Task: estimate the r²SCAN result for Rb2SrBaBr6 [P21/c].
Answer: calculated direct band gap 5.045 eV

Task: estimate the PBE+D3(BJ) result for ordered MgS₀.₅Se₀.₅ [No. 115].
Answer: calculated direct band gap 2.893 eV

Task: estimate the PBEsol result for β-GaAlO₃ (biaxial ε_∥ = +1.2%, (010) plane).
Answer: calculated direct band gap 3.097 eV
In the lab, GaAlO3 (alloy, R-3c) shows a band gap of 6.45 eV (film, XPS energy-loss onset).

Task: estimate the HSE06@PBE result for ordered In₀.₅Ga₀.₅P [No. 156] (biaxial ε_∥ = -1.6%, (0001) plane).
Answer: calculated direct band gap 1.536 eV
Experiment gives unstrained In0.5Ga0.5P (alloy, F-43m) a band gap of 1.9 eV (295 K).

Task: estimate the AM05 result for PbZrO₂Se [No. 99] (biaxial ε_∥ = +2%, (100) plane).
Answer: calculated direct band gap 2.185 eV

Q: What does HSE06+D3(BJ)-ATM give for luzonite Ga₀.₇₅Al₀.₂₅As [No. 215] (biaxial ε_∥ = +1.2%, (001) plane)?
A: The calculated direct band gap is 1.450 eV.
In the lab, Ga0.75Al0.25As (alloy, F-43m) shows a band gap of 1.81 eV (film, 300 K, direct, reflectivity).

Task: estimate the r²SCAN result for rock salt lithium chloride [No. 225] (+2% (001) biaxial strain, out-of-plane dimension fixed).
Answer: calculated direct band gap 7.035 eV
As measured, unstrained LiCl (rock salt, Fm-3m) has a band gap of 9.4 eV (mostly low-temperature values).

Task: estimate the PBEsol result for Au6GaAlF12 [R-3m] (remark: doubtful: the gap is so narrow that the bands may be crossed or inverted).
Answer: calculated direct band gap 0.062 eV

Q: What does HSE06 give for NaH [Fm-3m]?
A: The calculated direct band gap is 5.824 eV.

Task: estimate the r²SCAN result for a two-dimensional crystal of boron monophosphide (BP).
Answer: calculated direct band gap 1.098 eV

Q: What does revPBE give for A-type Y2O3 [P-3m1]?
A: The calculated direct band gap is 4.354 eV.
As measured, Y2O3 (bixbyite, Ia-3) has a band gap of 5.5 eV.

Task: estimate the PW91+SOC result for rock salt barium monotelluride [No. 225] (under uniaxial strain of -3% in the [111] direction).
Answer: calculated direct band gap 1.618 eV

Task: estimate the PBE0@PBE result for CaZn2O3 [C2].
Answer: calculated direct band gap 4.156 eV

Task: estimate the AM05 result for ordered Si₂.₅Ge₀.₅N₄ [No. 6] (-2.4% (100) biaxial strain, out-of-plane dimension fixed).
Answer: calculated direct band gap 4.450 eV

Q: What does B3LYP give for PbSb2O6 [R-3m] (at 4.5 GPa)?
A: The calculated direct band gap is 3.938 eV.

Q: What does PBE give for ordered Ge₀.₂₅Si₀.₇₅ [No. 156]?
A: The calculated direct band gap is 0.611 eV.